Pt2Si [I4/mmm, No. 139] by r2SCAN meta-GGA (remark: doubtful: it includes the strain energy of another functional's geometry) -> formation energy -0.74 eV per atom [expt.: formation enthalpy = -190 kJ/mol (298.15 K, calorimetry)]
AlScIn2N4 [Cm, No. 8] by DFT (PBEsol) -> formation energy -0.76 eV per atom
Ta3Si2Ge4 [C2, No. 5] by DFT (PBE) (remark: doubtful: it includes the strain energy of another functional's geometry) -> formation energy -0.27 eV per atom
InScLa2O6 [P21/c, No. 14] by WC (remark: doubtful: it includes the strain energy of another functional's geometry) -> formation energy -3.15 eV per atom
In4Te5S [Cm, No. 8] by DFT (PBEsol) -> formation energy -0.29 eV per atom
CoTiSi [Pnma, No. 62] by RPBE (remark: doubtful: it includes the strain energy of another functional's geometry) -> formation energy -0.77 eV per atom
ramsdellite MnO2 [Pnma, No. 62] by DFT (PBEsol) (remark: not the ground state) -> formation energy -1.74 eV per atom [expt.: formation enthalpy = -520.1 kJ/mol (orthorhombic, 298 K)]
Nb2Ta3C5 [C2/m, No. 12] by PET-OMat-S (machine-learned potential) -> formation energy -0.60 eV per atom
M'-TaYO4 [P2/c, No. 13] by DFT (PBEsol) -> formation energy -3.36 eV per atom [expt.: formation enthalpy = -2067 kJ/mol (M' monoclinic, powder, 298 K, oxide melt solution calorimetry with literature oxide enthalpies)]
HfZrSe4 [I-4m2] by LAK (remark: doubtful: it includes the strain energy of another functional's geometry) -> formation energy -1.30 eV per atom
SnHfGe2O8 [P2/m, No. 10] by DFT-LDA (remark: doubtful: it includes the strain energy of another functional's geometry) -> formation energy -2.46 eV per atom
La2AlGaO6 [C2/m] by DFT (PBEsol) -> formation energy -3.08 eV per atom